Computed values

r²SCAN+D3(BJ) predicts that Janus SnSeS (space group P3m1) (1 + 1 superlattice) has a cell volume per atom of 24.6 A^3/atom.
EV93 gives Pd₂In₃ (space group P3̄m1) a mean density of states in a window of roughly ±0.4 eV centred on EF of 0.281 states/eV per atom.
r2SCAN gives Be4IrAl (space group F-43m) a calculated energy band gap of 0.87 eV.
r2SCAN gives AlB2-type CaSi2 (space group P6/mmm) a cell volume per atom of 20.3 A^3/atom. As measured, CaSi2 (P-3m1) has a volume of 22.25 Å³/atom (diffraction).